First-principles data

Q: What does MS2 give for Y2MnCo3 [R-3m] (remark: doubtful)?
A: The V/N is 15.7 Å3/atom.

Task: estimate the DFT (PBEsol) result for LaIr2Al2 [I4/mmm].
Answer: V/N 18.6 Å3/atom

Q: What does PET-MAD-S 1.6 (machine-learned potential) give for SrCaCu2As2 (strontium calcium copper arsenide) [P-3m1]?
A: The V/N is 21.0 Å3/atom.

Q: What does rev-vdW-DF2 give for C2N2 [Pbca] (-1% biaxial strain in the (001) plane)?
A: The V/N is 16.2 Å3/atom.

Task: estimate the HSE06 hybrid DFT result for Na2CdGeS4 [I-42m].
Answer: V/N 25.2 Å3/atom

Task: estimate the PET-OMat-S (machine-learned potential) result for In3GaAs2Sb2 [Amm2] (-2% biaxial strain in the (010) plane).
Answer: V/N 30.6 Å3/atom

Q: What does r2SCAN+D3(BJ) give for MgGe2ZnO4 [Pmm2]?
A: The V/N is 11.6 Å3/atom.

Task: estimate the rev-vdW-DF2 result for D022 VPt3 [I4/mmm].
Answer: V/N 14.7 Å3/atom
As measured, VPt3 (I4/mmm) has a volume of 14.58 Å³/atom (diffraction).

Task: estimate the EAM (force field) result for Mg2PdAl [P4/mmm] (-2.4% uniaxial strain along [100]).
Answer: V/N 18.5 Å3/atom

Task: estimate the DFT (PBEsol) result for CdGa2GeAs4 [I-42m].
Answer: V/N 24.0 Å3/atom

Task: estimate the rev-vdW-DF2 result for bismuthinite (Bi2S3) (-1% uniaxial strain along [001]).
Answer: V/N 24.9 Å3/atom
Experimentally, unstrained Bi2S3 (Pnma) has a volume of 24.91 Å³/atom (diffraction).

Q: What does MACE-MPA-0 (machine-learned potential) give for Cd5ZnS3Se3 [P3m1]?
A: The V/N is 27.1 Å3/atom.